Formula	Space group	System	experiment	Method	Remark	Static dielectric constant ε0
WMoSe4	P-6m2	-2.25% uniaxial strain along [0001]	-	PBE+D3(BJ)	doubtful	15
MgN2Si	R3m	-	MgN2Si (Pna21): static permittivity = 9.5 (powder)	DFT (PBEsol)	-	9
B1 MgO	-	+3% biaxial strain in the (001) plane	unstrained MgO (NaCl type, Fm-3m): static permittivity = 10 (at 1 MHz)	DFT (PBE)	-	14
Al3BN4	P-43m	-	-	DFT (PBE)	-	10
t-HfO2	-	-	HfO2 (phase not stated): static permittivity = 25 (bulk value)	DFT (PBE)	-	137
α-AlLiO2	-	at 3 GPa	-	DFT (PBE)	-	12
InN2Sc	Pmn2_1	+2.4% uniaxial strain along [001]	-	DFT (PBEsol)	-	13
CsH	Pm-3m	-	-	PBE+D3(BJ)	-	15
tetragonal perovskite O3PbTi	-	-3% biaxial strain in the (001) plane	unstrained O3PbTi (P4mm): static permittivity = 200 (ceramic, approximate)	DFT (PBEsol)	-	35
AlCdInO4	R3m	-	-	DFT (PBEsol)	doubtful	11
TiO2	Pnma	-	TiO2 (phase not stated): static permittivity = 87 (ceramic, at about 10 MHz, commercial substrate)	r2SCAN meta-GGA	-	13
hexagonal La2O2S	-	+1.5% biaxial strain in the (0001) plane	-	DFT (PBE)	-	18